{"compound": "C2H2Cl4", "space_group": "P21/c", "system": "at 1 GPa", "method": "GW (G₀W₀@r2SCAN)", "computed VBM–CBM gap [eV]": 8.27}
{"compound": "C4H10", "space_group": "P21/c", "system": "-3.6% biaxial strain in the (001) plane, other dimensions held", "method": "HSE06+D3", "computed VBM–CBM gap [eV]": 8.60}
{"compound": "Pt6InGe", "space_group": "Fmmm", "method": "WC", "computed VBM–CBM gap [eV]": 0.00}
{"compound": "Ga4AlP5", "space_group": "R3m", "method": "HSE", "computed VBM–CBM gap [eV]": 2.26}
{"compound": "BaSrLaBiO6", "space_group": "Cm", "system": "on the lattice of BaSrLaTaO6", "method": "evGW0@r2SCAN", "computed VBM–CBM gap [eV]": 4.28}
{"compound": "silicon disulfide (SiS2)", "space_group": "P4_2/nmc", "system": "cell parameters taken from GeS2", "method": "B3PW91", "computed VBM–CBM gap [eV]": 2.99}
{"compound": "Ge2MgSSe2", "space_group": "P-3m1", "method": "SCAN+rVV10", "computed VBM–CBM gap [eV]": 0.63}
{"compound": "Fe3Pt", "space_group": "P4/mmm", "method": "MVS", "computed VBM–CBM gap [eV]": 0.00}
{"compound": "Cu2InBSe4", "space_group": "Aem2", "method": "revTPSS", "remark": "doubtful: the gap is so narrow that the bands may be crossed or inverted", "computed VBM–CBM gap [eV]": 0.04}
{"compound": "VPt2Te6", "space_group": "P-3m1", "method": "TM", "computed VBM–CBM gap [eV]": 0.00}
{"compound": "Cr2GaC MAX phase", "space_group": "P63/mmc", "method": "HSE", "computed VBM–CBM gap [eV]": 0.00, "expt.": "band gap 0 eV (Cr2AlC type, a metal, no gap)"}
{"compound": "KNaSrCaI6", "space_group": "R3", "system": "+2% strain along the [11-20] axis, no transverse cell relaxation", "method": "HSE", "computed VBM–CBM gap [eV]": 5.13}
{"compound": "CsTlCu2F4", "space_group": "I222", "method": "GGA-PBEsol", "computed VBM–CBM gap [eV]": 2.01}
{"compound": "Mo4GaGeC2", "space_group": "P-6m2", "system": "[0001] axis strained uniaxially by -1.5%", "method": "GGA-PBEsol", "computed VBM–CBM gap [eV]": 0.00}
{"compound": "Co5GaC2", "space_group": "Immm", "system": "(001) in-plane biaxial strain of +0.5%", "method": "HSE", "computed VBM–CBM gap [eV]": 0.00}
{"compound": "PdAuSn6", "space_group": "R-3", "system": "cell parameters taken from NiAuSn6", "method": "HSE", "computed VBM–CBM gap [eV]": 0.00}
{"compound": "RbTlAg2Te2", "space_group": "P-3m1", "system": "cell parameters taken from RbKAg2Te2", "method": "B3PW91", "computed VBM–CBM gap [eV]": 1.46}
{"compound": "WTe2", "space_group": "P-6m2", "method": "HSEsol", "computed VBM–CBM gap [eV]": 1.29, "expt.": "WTe2 (1T' monolayer, Pmn21): band gap 0.06 eV (monolayer, film, doped, ARPES)"}
{"compound": "Sr2BiI", "space_group": "R-3m", "method": "HSE", "computed VBM–CBM gap [eV]": 1.59}
{"compound": "L10 AuCu", "system": "+1.6% strain along the [110] axis, no transverse cell relaxation", "method": "HSEsol", "computed VBM–CBM gap [eV]": 0.00}
{"compound": "orthorhombic perovskite cadmium titanate", "space_group": "Pnma", "system": "[001] axis strained uniaxially by +0.8%", "method": "M08-SO", "computed VBM–CBM gap [eV]": 6.96, "expt.": "unstrained CdTiO3 (Pnma): band gap 2.8 eV (powder, diffuse reflectance)"}
{"compound": "Y2ScFe9", "space_group": "R-3m", "method": "GGA-PBEsol", "computed VBM–CBM gap [eV]": 0.00}
{"compound": "MnPt2Pd8", "space_group": "C2/m", "system": "NSP calculation", "method": "HSE", "computed VBM–CBM gap [eV]": 0.00}
{"compound": "Mg3CrN4", "space_group": "C2/m", "method": "HSE", "computed VBM–CBM gap [eV]": 2.28}
{"compound": "TaW2B4", "space_group": "Immm", "system": "shear strain of +2.25% between the [100] and [010] directions", "method": "r²SCAN", "computed VBM–CBM gap [eV]": 0.00}
{"compound": "Zr2VCo2Cu", "space_group": "P2_1/m", "method": "HSE", "computed VBM–CBM gap [eV]": 0.00}
{"compound": "Ta3O8", "space_group": "Pmma", "system": "-1.5% uniaxial strain along [010]", "method": "HSEsol", "computed VBM–CBM gap [eV]": 0.00}
{"compound": "RbMnSb", "space_group": "P4/nmm", "method": "DD-r2SCANH", "computed VBM–CBM gap [eV]": 1.64}
{"compound": "Ga4B3As7", "space_group": "R3m", "system": "(0001) in-plane biaxial strain of +2%", "method": "MS1", "computed VBM–CBM gap [eV]": 0.47}
{"compound": "Ga5Al3Se5S3", "space_group": "P3m1", "system": "[1-100] axis strained uniaxially by +1.5%", "method": "rev-vdW-DF2", "computed VBM–CBM gap [eV]": 0.97}
{"compound": "LuAgSSe", "space_group": "C2/m", "method": "r²SCAN", "computed VBM–CBM gap [eV]": 2.21}
{"compound": "MoReS4", "space_group": "P2_1/m", "system": "under 4 GPa pressure", "method": "r2SCAN+rVV10", "computed VBM–CBM gap [eV]": 0.00}